Computed values

Co6Pd (P-3m1, #164), -1.5% biaxial strain parallel to (0001) by DFT (PBEsol) => cell volume per atom 10.8 Å^3/atom
Na3LiZn2S4 (Imm2, #44) by DFT-LDA => cell volume per atom 18.5 Å^3/atom
PtNiSi2 (Pmn21, #31), -2.4% biaxial strain parallel to (001) by PET-OMat-S (machine-learned potential) => cell volume per atom 13.5 Å^3/atom
MgTiO3 (I4/mcm), at 4 GPa by MACE-MPA-0 (machine-learned potential) => cell volume per atom 10.5 Å^3/atom; vs experiment: MgTiO3 (R-3) at ambient pressure: volume = 10.25 Å³/atom (diffraction)
HfTi3AlN3 (P-6m2, #187), under uniaxial strain of +1% in the [11-20] direction by DFT (PBEsol) => cell volume per atom 11.8 Å^3/atom
Cd4S2SeTe (P3m1) by PET-OMat-S (machine-learned potential) => cell volume per atom 29.5 Å^3/atom
Ba2ZrTiO6 (Fm-3m), at 10 GPa by DFT (PBE) => cell volume per atom 13.3 Å^3/atom
MgZn3Te4 (P63mc, #186) by MACE-MPA-0 (machine-learned potential) => cell volume per atom 31.1 Å^3/atom
BeAl (P-6m2, #187) by r2SCAN meta-GGA => cell volume per atom 12.6 Å^3/atom
AgGaSn (I4mm, #107) by DFT (PBEsol) => cell volume per atom 20.0 Å^3/atom
2H-tungsten(IV) selenide, +3.6% biaxial strain parallel to (0001) by PET-OMat-S+D3(BJ) (machine-learned potential) => cell volume per atom 21.1 Å^3/atom; vs experiment: unstrained WSe2 (P63/mmc): volume = 20.26 Å³/atom (diffraction)
EuFe4Co5Ge4 (I4/mcm, #140) by PBE+U => cell volume per atom 13.7 Å^3/atom
Ca3Sr (P63/mmc) by PET-MAD-S 1.6 (machine-learned potential) => cell volume per atom 46.5 Å^3/atom
CdZn5Se6 (P3m1) by PW91 => cell volume per atom 24.9 Å^3/atom
lead zirconate titanate 50/50 (Pb2ZrTiO6) (P4/mmm, #123) by DFT (PBE) => cell volume per atom 13.6 Å^3/atom
Cd4SSeTe2 (Pm, #6) by DFT-LDA => cell volume per atom 29.6 Å^3/atom
WC-type tantalum(IV) carbide (P-6m2, #187) by DFT (PBE) => cell volume per atom 11.6 Å^3/atom; vs experiment: TaC (Fm-3m): volume = 11.04 Å³/atom (diffraction)
HfZr2TiO8 (I-4, #82), +1% biaxial strain parallel to (001) by DFT (PBEsol) => cell volume per atom 11.0 Å^3/atom
Ag3Cu2NiSn2 (Pm, #6), -0.75% biaxial strain parallel to (001) by PET-OMat-S (machine-learned potential) => cell volume per atom 16.6 Å^3/atom
Fe3Pt2 (P4/mmm), spins ferromagnetic by DFT (PBE) => cell volume per atom 13.7 Å^3/atom
Fe2PtNi (Cmmm, #65), -1.5% biaxial strain parallel to (010) by EAM (force field) => cell volume per atom 11.7 Å^3/atom
TaNbO5 (Pmn21, #31) by SevenNet-0 (machine-learned potential) => cell volume per atom 14.4 Å^3/atom
YGe2SbTe5 (P3m1, #156) by DFT-LDA => cell volume per atom 28.3 Å^3/atom
cubic stannous telluride, under uniaxial strain of +0.8% in the [110] direction by r2SCAN meta-GGA => cell volume per atom 32.5 Å^3/atom; vs experiment: unstrained SnTe (Fm-3m): volume = 31.45 Å³/atom (diffraction)